Computed values

| formula | symmetry | functional | remark | result | expt. |
|---|---|---|---|---|---|
| AcBi2NiReO9 | Pna2_1 | r2SCAN+U | the magnetic order is undecided | largest site-resolved magnetic moment 1.67 μB; volume magnetization μ0M 0.12 T | - |
| Li3MnH5 | Cm | DFT (r2SCAN) | - | largest site-resolved magnetic moment 3.56 μB; volume magnetization μ0M 0.00 T; energy gain of the FM state over the most stable alternative spin configuration -144 meV per magnetic atom | - |
| Gd2CuAl | Fm-3m | DFT (PBE) | - | largest site-resolved magnetic moment 7.07 μB; volume magnetization μ0M 1.83 T; abs((N_↑ − N_↓)/(N_↑ + N_↓)) at EF 16 %; energy gain of the FM state over the most stable alternative spin configuration 12 meV per magnetic atom | - |
| CaCrF6 | R-3 | r2SCAN+U | - | largest site-resolved magnetic moment 1.64 μB; volume magnetization μ0M 0.20 T; energy gain of the FM state over the most stable alternative spin configuration 0.0 meV per magnetic atom | - |
| TaMn | P4/nmm | DFT (r2SCAN) | - | largest site-resolved magnetic moment 3.23 μB; volume magnetization μ0M 0.00 T; abs((N_↑ − N_↓)/(N_↑ + N_↓)) at EF 0.0 %; energy gain of the FM state over the most stable alternative spin configuration -23 meV per magnetic atom | - |
| VCrNiAl7 | I4/mmm | DFT (r2SCAN) | - | largest site-resolved magnetic moment 2.70 μB; volume magnetization μ0M 0.00 T; abs((N_↑ − N_↓)/(N_↑ + N_↓)) at EF 0.0 %; energy gain of the FM state over the most stable alternative spin configuration -4 meV per magnetic atom | - |
| Mn2(NH3)S2 | P21/m | DFT (r2SCAN) | - | largest site-resolved magnetic moment 3.95 μB; volume magnetization μ0M 0.00 T; energy gain of the FM state over the most stable alternative spin configuration -254 meV per magnetic atom | - |
| Sr2Cu3O2(BO3)2 | C2/m | DFT (PBE) | - | largest site-resolved magnetic moment 0.30 μB; volume magnetization μ0M 0.05 T; abs((N_↑ − N_↓)/(N_↑ + N_↓)) at EF 100 %; energy gain of the FM state over the most stable alternative spin configuration 423 meV per magnetic atom | - |
| Cu2F5 | C2/c | r2SCAN+rVV10 | - | largest site-resolved magnetic moment 0.97 μB; volume magnetization μ0M 0.00 T | - |
| GdScSb | P4/nmm | DFT (r2SCAN) | - | largest site-resolved magnetic moment 7.35 μB; volume magnetization μ0M 0.07 T; abs((N_↑ − N_↓)/(N_↑ + N_↓)) at EF 42 %; energy gain of the FM state over the most stable alternative spin configuration -40 meV per magnetic atom | - |
| CuMnO2 | C2/m | DFT (r2SCAN) | - | largest site-resolved magnetic moment 3.26 μB; volume magnetization μ0M 0.00 T; energy gain of the FM state over the most stable alternative spin configuration -49 meV per magnetic atom | ordered moment 3.03 μB (for Mn, roughly, at 4 K, by neutron diffraction, on a powder) |
| Sr2GeTcO6 | P4/mmm | DFT (r2SCAN) | - | largest site-resolved magnetic moment 1.41 μB; volume magnetization μ0M 0.00 T; abs((N_↑ − N_↓)/(N_↑ + N_↓)) at EF 0.0 %; energy gain of the FM state over the most stable alternative spin configuration -526 meV per magnetic atom | - |
| CoWCl5 | R3m | r2SCAN+U | - | largest site-resolved magnetic moment 2.56 μB; volume magnetization μ0M 0.00 T | - |
| Sm5ZnBi3 | P6_3/mcm | DFT (r2SCAN) | 4f moments left out; the magnetic order is undecided | largest site-resolved magnetic moment 0.12 μB; volume magnetization μ0M 0.03 T; abs((N_↑ − N_↓)/(N_↑ + N_↓)) at EF 17 %; energy gain of the FM state over the most stable alternative spin configuration 2 meV per magnetic atom | - |
| Li3CuSbO5 | P-1 | DFT (r2SCAN) | - | largest site-resolved magnetic moment 0.67 μB; volume magnetization μ0M 0.00 T; energy gain of the FM state over the most stable alternative spin configuration -2 meV per magnetic atom | - |
| Rb3MnH5 | I4/mcm | DFT (r2SCAN) | - | largest site-resolved magnetic moment 3.43 μB; volume magnetization μ0M 0.00 T; energy gain of the FM state over the most stable alternative spin configuration -13 meV per magnetic atom | - |
| Cr3S2Cl2 | P-1 | r2SCAN+rVV10 | - | largest site-resolved magnetic moment 3.33 μB; volume magnetization μ0M 0.00 T; energy gain of the FM state over the most stable alternative spin configuration -48.6 meV per magnetic atom | - |
| monoclinic CuF2 | - | DFT (r2SCAN) | - | largest site-resolved magnetic moment 0.74 μB; volume magnetization μ0M 0.00 T; energy gain of the FM state over the most stable alternative spin configuration -27 meV per magnetic atom | ordered moment 0.75 μB (monoclinic distorted rutile, for Cu, neutron powder diffraction) |
| Na2FeF4 | Cmmm | r2SCAN+rVV10 | the magnetic order is undecided | largest site-resolved magnetic moment 3.40 μB; volume magnetization μ0M 0.49 T; energy gain of the FM state over the most stable alternative spin configuration 0.0 meV per magnetic atom | - |
| CsMnVF6 | Imma | DFT (r2SCAN) | - | largest site-resolved magnetic moment 4.16 μB; volume magnetization μ0M 0.00 T; energy gain of the FM state over the most stable alternative spin configuration -7 meV per magnetic atom | - |
| Rb2Co2O5 | Fdd2 | r2SCAN+U | - | largest site-resolved magnetic moment 2.79 μB; volume magnetization μ0M 0.00 T; energy gain of the FM state over the most stable alternative spin configuration -359 meV per magnetic atom | - |
| antiperovskite Fe3RhN | - | DFT (r2SCAN) | - | largest site-resolved magnetic moment 2.74 μB; volume magnetization μ0M 1.98 T; abs((N_↑ − N_↓)/(N_↑ + N_↓)) at EF 78 %; energy gain of the FM state over the most stable alternative spin configuration 87 meV per magnetic atom | saturation moment per atom 1.66 μB (powder, saturation magnetisation) |
| K2CrH2O | Immm | DFT (r2SCAN) | - | largest site-resolved magnetic moment 2.65 μB; volume magnetization μ0M 0.00 T; energy gain of the FM state over the most stable alternative spin configuration -161.4 meV per magnetic atom | - |
| AgCrTiS4 | I212121 | DFT (r2SCAN) | - | largest site-resolved magnetic moment 2.76 μB; volume magnetization μ0M 0.00 T; energy gain of the FM state over the most stable alternative spin configuration -6 meV per magnetic atom | - |